Calculated properties

## ordered Ge0.75Sn0.25Te (space group R-3m)
MACE-MPA-0 (machine-learned potential) results
c44: 47.02 GPa
Hill-averaged Poisson ratio: 0.244
polycrystalline longitudinal sound velocity: 3.651 km s⁻¹
aggregate shear-wave velocity VS: 2.125 km s⁻¹
Debye temperature from elastic constants: 230.1 K
measured: Ge0.75Sn0.25Te (alloy, R3m): longitudinal speed of sound 3 km/s (resonant ultrasound spectroscopy), transverse speed of sound 1.6 km/s (resonant ultrasound spectroscopy); Ge0.75Sn0.25Te (alloy, R3m): Poisson's ratio 0.29 (resonant ultrasound spectroscopy at room temperature)

## CuRh2Ir2 (space group Cm), at 20 GPa
SG4 results
density of states within about 0.2 eV of the Fermi energy: 0.895 states/eV per atom

## Pb2Zn2S3Te (space group Pm)
PBEsol results
E_form: -0.5 eV per atom

## lithium hexafluorosilicate (space group P-31m)
SevenNet-0+D3(BJ) (machine-learned potential) results
atomic volume: 9 Å^3/atom

## CuPt2W (space group P4/mmm), +1.5% biaxial strain in the (100) plane
LDA results
atomic volume: 14 Å^3/atom

## Sr2AuAs (space group Fm-3m)
LDA results
wavenumber of the lowest-lying optical phonon at the Brillouin zone centre (negative if imaginary): 64.80 cm-1

## Li2NaPBr6 (space group R-3)
PBEsol results
atomic volume: 26 Å^3/atom

## Ba4PCl5 (space group Immm)
N12 results
average ε∞: 3.544
static refractive index n(0) averaged over directions: 1.883

## CrB-type niobium monoboride (space group Cmcm)
HSE06 results
density of states within about 0.2 eV of the Fermi energy: 0.209 states/eV per atom
Fermi velocity averaged over the Fermi surface: 6.695 10⁵ m/s

## Zr3S2Se4 (space group P-3m1), +1% biaxial strain in the (0001) plane
HSE06+D3(BJ) results
calculated band gap: 0.8 eV

## B2 NiMn (space group Pm-3m), -1.6% uniaxial strain along [110]
rSCAN results
density of states within about 0.2 eV of the Fermi energy: 0.492 states/eV per atom
Fermi velocity averaged over the Fermi surface: 4.419 10⁵ m/s
spin polarization near the Fermi level: -35.59 %
maximum site-projected spin moment: 3.829 μB

## Mg2Hg2STe3 (space group Pmm2)
PBEsol0+SOC results
wavenumber of the lowest-lying optical phonon at the Brillouin zone centre (negative if imaginary): 23.23 cm-1

## SnZn2Cs2Te4 (space group C2/m)
HSE06 results
calculated direct band gap: 1.481 eV
directional harmonic mean hole mass ⟨1/mh*⟩⁻¹: 0.738 m₀
polycrystalline shear modulus in the Voigt-Reuss-Hill approximation: 12.63 GPa
aggregate Young's modulus Y (VRH): 31.55 GPa
Hill-averaged Poisson ratio: 0.249
polycrystalline longitudinal sound velocity: 2.705 km s⁻¹

## VW4NbC6 (space group P-6m2)
r2SCAN results
volumetric mass density: 12.64 g cm⁻³
mean NN distance: 2.182 Å
a-axis lattice constant: 2.925 Å
c-axis length: 16.87 Å
mean bond length between the V site and its 6 nearest neighbours: 2.156 Å

## Pb3ZnSeTe3 (space group Pm), on the lattice of Hg3ZnSeTe3
r2SCAN results
density of states within about 0.2 eV of the Fermi energy: 0.124 states/eV per atom

## gallium vanadate (space group I4_1/a)
PBEsol results
static dielectric constant κ: 10

## SnPtS4 (space group P3m1), 1 + 1 superlattice
PET-MAD-S 1.6+D3(BJ) (machine-learned potential) results
orientation-averaged phonon thermal conductivity at 300 K: 35.01 W m⁻¹ K⁻¹
κL perpendicular to c at 300 K: 51.61 W m⁻¹ K⁻¹
c-axis lattice thermal conductivity at 300 K: 1.800 W m⁻¹ K⁻¹
κl,avg (300 K, no isotope scattering): 36.37 W m⁻¹ K⁻¹

## ordered Ge0.5Si0.5O2 (space group Cmmm), at 8 GPa
PBEsol results
calculated direct band gap: 3.431 eV

## BaPb4SnS6 (space group C2/m)
r2SCAN results
directional harmonic mean hole mass ⟨1/mh*⟩⁻¹: 0.407 m₀
Γ-point frequency of the computational cell's topmost phonon branch: 241.7 cm-1
E_mix (ref. Ba5SnS6 and Pb5SnS6, both C2/m): 3.655 meV atom⁻¹

## GaAl2Mn6Si3 (space group Immm)
optB88-vdW+SOC results
calculated band gap: 0.0 eV

## ordered Cd0.25Zn0.75S (space group R3m), at 3 GPa
DD-r2SCANH results
calculated direct band gap: 3.352 eV
measured: Cd0.25Zn0.75S (alloy, P63mc): band gap 3.2 eV (film, optical absorption)

## BaAuInGa2 (space group Imm2), on the lattice of BaZnInGa2
vdW-DF-cx results
calculated band gap: 0.0 eV

## ordered CdS0.5Se0.5 (space group I4_1/amd), at 2 GPa
r2SCAN results
wavenumber of the lowest-lying optical phonon at the Brillouin zone centre (negative if imaginary): 50.87 cm-1

## VZrHf2N2 (space group Pm), on the lattice of Hf2TiVN2
PBEsol results
calculated band gap: 0.0 eV